First-principles data

Si substituting for Te in wurtzite ZnTe (P63mc) (1 in 18) was studied in PBEsol, where its calculated largest energy gap near the Fermi level equals 1.158 eV and its calculated HOMO-LUMO gap equals 0.000 eV. Experimentally, ZnTe (P63mc) has a band gap of 2.3 eV (nanostructure, micro-photoluminescence of single nanowires at room temperature).

Within HSEsol, Sr2Sb2O7 (Imma) is found to have a calculated largest energy gap near the Fermi level of 3.175 eV and a calculated HOMO-LUMO gap of 3.175 eV. As measured, it has a band gap of 4.3 eV (orthorhombic, powder, UV-vis diffuse reflectance).

Within r²SCAN+rVV10, the point defect Pb(Al) in YAP (AlYO₃) (substitution level 1/8) is found to have a calculated largest energy gap near the Fermi level of 2.703 eV and a calculated HOMO-LUMO gap of 0.522 eV.

Within r²SCAN+rVV10+SOC, Sb substituting for P (site 2 of 5) in BeP2 (C2/c) (6.25% Sb) is found to have a calculated largest energy gap near the Fermi level of 0.873 eV and a calculated HOMO-LUMO gap of 0.873 eV.

Ga substituting for Ti in Zn2TiO4 (P4322) (1 in 4) was studied in HSE06 (remark: doubtful: the run may have ended in a false, metastable or unconverged electronic or spin state), where its calculated largest energy gap near the Fermi level equals 3.217 eV and its calculated HOMO-LUMO gap equals 0.000 eV. In the lab, undoped Zn2TiO4 (cubic inverse spinel, Fd-3m) shows an optical gap of 3.56 eV (direct Tauc plot, phase assigned within multiphase powder, diffuse reflectance Tauc plot).

Within DD-PBE0, RaSb₂O₆ (P3̄1m, No. 162) is found to have a calculated largest energy gap near the Fermi level of 5.931 eV and a calculated HOMO-LUMO gap of 5.931 eV.

Within DD-RSH-CAM, a neutral O interstitial in SrBi2SnO6 (R3) (30-atom cell) is found to have a calculated largest energy gap near the Fermi level of 4.434 eV and a calculated HOMO-LUMO gap of 4.434 eV.

Within mTASK, Chevrel-phase Mo₃Te₄ is found to have a calculated largest energy gap near the Fermi level of 1.002 eV. Measurements on Mo3Te4 (R-3) find a band gap of 0 eV (hR15, a metal, no gap).

P substituting for S (4-fold site) in a sheet of HRhS2 (1 in 16) was studied in vdW-DF3-opt2 (remark: doubtful), where its calculated largest energy gap near the Fermi level equals 0.272 eV.

The point defect Sr(Pb)⁰ in Pb₂SrO₂Cl₂ (C2/m, No. 12) (supercell size: 28 atoms) was studied in MN12-SX, where its calculated largest energy gap near the Fermi level equals 3.506 eV and its calculated HOMO-LUMO gap equals 3.506 eV.

CsSbF₄ (C2, No. 5) was studied in PBEsol, where its calculated largest energy gap near the Fermi level equals 4.306 eV and its calculated HOMO-LUMO gap equals 4.306 eV.

The point defect V(Se)⁰ (site 1 of 5) in Pb₇SSe₅Te (Cm, No. 8) (supercell size: 42 atoms) was studied in LDA, where its calculated largest energy gap near the Fermi level equals 0.326 eV and its calculated HOMO-LUMO gap equals 0.326 eV.

The point defect V(P)⁰ in AgNa₂PO₄ (I4̄2m, No. 121) (supercell size: 32 atoms) was studied in HSE06, where its calculated largest energy gap near the Fermi level equals 1.303 eV, its calculated HOMO-LUMO gap equals 1.079 eV, its net spin magnetization integrated over the cell equals 1 μ_B and its maximum local spin moment equals 0.412 μ_B.

MnF₂ (manganese fluoride) (Pbcn, No. 60) was studied in DSH, where its calculated largest energy gap near the Fermi level equals 8.022 eV, its calculated HOMO-LUMO gap equals 8.022 eV and its maximum local spin moment equals 4.715 μ_B. As measured, MnF2 (P42/mnm) has an ordered moment of 5.12 μB (for Mn, neutron powder diffraction). As measured, MnF2 (rutile, P42/mnm) has a band gap of 9.0 eV.

A neutral S vacancy (site 1 of 6) in BaBS3 (P1) (30-atom cell) was studied in PBEsol, where its calculated largest energy gap near the Fermi level equals 1.363 eV and its calculated HOMO-LUMO gap equals 1.363 eV.

Tl₂Au₄S₃ (thallium gold sulfide) (Pmmn, No. 59) was studied in PBE0, where its calculated largest energy gap near the Fermi level equals 2.277 eV and its calculated HOMO-LUMO gap equals 2.277 eV. In the lab, Tl2Au4S3 (phase not stated) shows a band gap of 1.63 eV (direct).

Within TPSS, Ag substituting for Si in SiO2 (Im-3m) (1 in 8) is found to have a calculated largest energy gap near the Fermi level of 4.360 eV and a calculated HOMO-LUMO gap of 0.000 eV. In the lab, undoped SiO2 (quartz, P3121) shows a band gap of 9.0 eV (approximate).

Within vdW-DF-cx, the point defect V(In)⁰ in ordered In₀.₂₅Al₀.₇₅P₀.₇₅As₀.₂₅ (C2, No. 5) (supercell size: 48 atoms) is found to have a calculated largest energy gap near the Fermi level of 0.538 eV and a calculated HOMO-LUMO gap of 0.000 eV.

Within r2SCAN, the point defect Oᵢ⁰ in Cd₆SnO₈ (cadmium tin oxide) (Fm3̄m, No. 225) (supercell size: 30 atoms) is found to have a calculated largest energy gap near the Fermi level of 0.347 eV and a calculated HOMO-LUMO gap of 0.347 eV.

The point defect Clᵢ⁰ in Bi₂MnMgS₄Cl₂ (C2/m, No. 12) (supercell size: 30 atoms) was studied in BEEF-vdW (remark: not the ground state), where its calculated largest energy gap near the Fermi level equals 0.341 eV and its calculated HOMO-LUMO gap equals 0.000 eV.

Mo substituting for Sc (site 1 of 2) in Sc2S3 (Fddd) (1 in 16) was studied in DD-RSH-CAM, where its calculated largest energy gap near the Fermi level equals 2.057 eV, its calculated HOMO-LUMO gap equals 2.057 eV, its net spin magnetization integrated over the cell equals 3 μ_B and its maximum local spin moment equals 2.219 μ_B. Experiment gives undoped Sc2S3 (Fddd) a band gap of 2.53 eV (powder, diffuse reflection spectroscopy).

Within HSE06, the point defect Cd(Ge) in rhombohedral GeTe (substitution level 1/16) is found to have a calculated largest energy gap near the Fermi level of 0.544 eV and a calculated HOMO-LUMO gap of 0.544 eV. When undoped GeTe (R3m) is measured, the optical gap is 0.5 eV.

The point defect Mnᵢ⁰ in Rb₂MgMnF₆ (rubidium magnesium manganese fluoride) (P4/mmm, No. 123) (supercell size: 30 atoms) was studied in DD-r²SCANH (remark: not the ground state; doubtful), where its calculated largest energy gap near the Fermi level equals 3.268 eV.

Within TM, ScInAl6N8 (C2/m) is found to have a calculated largest energy gap near the Fermi level of 2.031 eV and a calculated HOMO-LUMO gap of 2.031 eV.

The point defect Te(Se) (site 1 of 6) in Cd₄GeSe₆ (Cc, No. 9) (substitution level 1/24) was studied in PBEsol, where its calculated largest energy gap near the Fermi level equals 0.592 eV and its calculated HOMO-LUMO gap equals 0.592 eV. As measured, undoped Cd4GeSe6 (Cc) has a band gap of 1.77 eV (single crystal, direct, photocurrent quantum yield spectra).

Within HSE06, SrO₂ (strontium oxide) (Cmcm, No. 63) is found to have a calculated largest energy gap near the Fermi level of 4.452 eV and a calculated HOMO-LUMO gap of 4.452 eV.

Within AK13, the point defect As(S) in ReSSe (I4̄m2, No. 119) (substitution level 1/8) is found to have a calculated largest energy gap near the Fermi level of 0.795 eV and a calculated HOMO-LUMO gap of 0.000 eV. Experiment gives undoped ReSSe (alloy, P-1) an optical gap of 1.39 eV (exciton peak in optical absorption).

ZrSiO4 (I41/amd) was studied in PBEsol, where its calculated largest energy gap near the Fermi level equals 4.696 eV and its calculated HOMO-LUMO gap equals 4.696 eV. Experimentally, it has a band gap of 7.1 eV (estimate from synchrotron-excited luminescence spectra).

The point defect Bi(Se) (next to 4 Cd) in ordered Cd₀.₈₇₅Hg₀.₁₂₅S₀.₇₅Se₀.₂₅ (P3m1, No. 156) (substitution level 1/6) was studied in HSE06 (remark: doubtful: a missing or small moment may come from starting with too little spin, or none), where its calculated largest energy gap near the Fermi level equals 0.376 eV, its calculated HOMO-LUMO gap equals 0.000 eV, its net spin magnetization integrated over the cell equals 0.000 μ_B and its maximum local spin moment equals 0.000 μ_B.

KNa₂LaCl₆ (potassium sodium lanthanum chloride) (R3, No. 146) was studied in SCAN, where its calculated largest energy gap near the Fermi level equals 5.280 eV and its calculated HOMO-LUMO gap equals 5.280 eV.

The point defect Fᵢ⁰ in ordered Sc₀.₂In₀.₄Ga₀.₄N (R3m, No. 160) (supercell size: 30 atoms) was studied in r2SCAN, where its calculated largest energy gap near the Fermi level equals 1.292 eV and its calculated HOMO-LUMO gap equals 0.000 eV.

Within HSE06, the point defect V(Cd)⁰ in CdRhF₆ (cadmium rhodium fluoride) (R3̄, No. 148) (supercell size: 32 atoms) is found to have a calculated largest energy gap near the Fermi level of 1.468 eV, a calculated HOMO-LUMO gap of 0.049 eV, a net spin magnetization integrated over the cell of 6 μ_B and a maximum local spin moment of 0.967 μ_B.